{"formula": "BaLaCuS2Se", "sg": "Cmcm", "xc": "HSE06", "volume [Å³/atom]": 27}
{"formula": "M'-yttrium orthotantalate", "case": "-0.5% (010) biaxial strain", "xc": "CHGNet 0.3.0 (machine-learned potential)", "volume [Å³/atom]": 13, "experiment": "unstrained YTaO4 (P2/c): volume = 12.22 Å³/atom (diffraction)"}
{"formula": "HgCu2Bi", "sg": "Pmmn", "xc": "PBEsol", "volume [Å³/atom]": 19}
{"formula": "Mg2ZnCdTe4", "sg": "Pm", "case": "+1.2% (001) biaxial strain", "xc": "AM05", "volume [Å³/atom]": 34}
{"formula": "TaNiGa", "sg": "I4mm", "xc": "MACE-MPA-0 (machine-learned potential)", "volume [Å³/atom]": 14}
{"formula": "GeSn10C", "sg": "P3m1", "xc": "GFN1-xTB (tight binding)", "volume [Å³/atom]": 29}
{"formula": "ordered Ge1.5Si1.5C", "sg": "Pmm2", "case": "at 6 GPa", "xc": "PBEsol", "volume [Å³/atom]": 15}
{"formula": "NbPt3", "sg": "I4/mmm", "xc": "PET-OMat-S (machine-learned potential)", "volume [Å³/atom]": 16, "experiment": "NbPt3 (P21/m): volume = 15.35 Å³/atom (diffraction)"}
{"formula": "ordered Sn0.3Si0.7", "sg": "I-4m2", "xc": "HSE06", "volume [Å³/atom]": 24}
{"formula": "Zr2InN", "sg": "P63/mmc", "case": "+0.75% uniaxial strain along [0001]", "xc": "r2SCAN", "volume [Å³/atom]": 18}
{"formula": "HgCdSe2", "sg": "Pmc21", "xc": "AM05", "volume [Å³/atom]": 29}
{"formula": "PbZnHg2S4", "sg": "I-42m", "xc": "r2SCAN", "volume [Å³/atom]": 26}
{"formula": "CaGaInS4", "sg": "P4/nbm", "xc": "r2SCAN", "volume [Å³/atom]": 23}
{"formula": "ordered Ge0.5Si0.5C", "sg": "R3m", "case": "at 5 GPa", "xc": "PBEsol", "volume [Å³/atom]": 11}
{"formula": "Hg2SiSe3S", "sg": "P1", "xc": "r2SCAN", "volume [Å³/atom]": 26}
{"formula": "Cu2ZnSiS2Se2", "sg": "Fmm2", "xc": "PET-MAD-S 1.6 (machine-learned potential)", "volume [Å³/atom]": 19}
{"formula": "MgScCu2Ag2", "sg": "Imm2", "xc": "r²SCAN-L", "volume [Å³/atom]": 17}
{"formula": "Cd3S2Se", "sg": "Immm", "case": "at 1.5 GPa", "xc": "LDA", "volume [Å³/atom]": 20}
{"formula": "SrCa3Te2S2", "sg": "Cmmm", "xc": "r²SCAN+D3(BJ)-ATM", "volume [Å³/atom]": 29}
{"formula": "SrBa2PbTeSe3", "sg": "Pm", "xc": "PBEsol", "volume [Å³/atom]": 34}
{"formula": "Zr2InC", "sg": "R3m", "xc": "PET-OMAD-S (machine-learned potential)", "volume [Å³/atom]": 18}
{"formula": "PbSi2CGe2", "sg": "P3m1", "xc": "PET-OMat-S (machine-learned potential)", "volume [Å³/atom]": 21}
{"formula": "AgIn2AlF6", "sg": "Fm-3m", "xc": "PET-MAD-S 1.6 (machine-learned potential)", "volume [Å³/atom]": 15}
{"formula": "Cd3PbSe4", "sg": "R3m", "xc": "SevenNet-0 (machine-learned potential)", "volume [Å³/atom]": 32}
{"formula": "ZrTiTa2Nb4Ge4", "sg": "I4mm", "xc": "r²SCAN+rVV10", "volume [Å³/atom]": 17}
{"formula": "Cs5AuI4", "sg": "I4/mmm", "xc": "PET-OMat-S (machine-learned potential)", "volume [Å³/atom]": 59}
{"formula": "Cr6PdPtN2", "sg": "Fm-3m", "xc": "r2SCAN", "volume [Å³/atom]": 11}
{"formula": "Ba2CaZn3O3S3", "sg": "R3", "xc": "LC-ωPBE", "volume [Å³/atom]": 20}
{"formula": "stibnite Sb2S3", "sg": "Pnma", "case": "+2% uniaxial strain along [001]", "xc": "PET-MAD-S 1.6+D3(BJ) (machine-learned potential)", "volume [Å³/atom]": 25, "experiment": "unstrained Sb2S3 (Pnma): volume = 24.38 Å³/atom (293 K, diffraction)"}
{"formula": "In5Zn", "sg": "C2/m", "xc": "HSE12s", "remark": "doubtful: it relaxed to a cell whose proportions differ from the given one's by over 8%", "volume [Å³/atom]": 25}
{"formula": "Y2IrNi3", "sg": "R-3m", "xc": "HISS+SOC", "volume [Å³/atom]": 16}
{"formula": "Ca2La4Sn2CN", "sg": "I4/mmm", "xc": "SevenNet-l3i5 (machine-learned potential)", "volume [Å³/atom]": 27}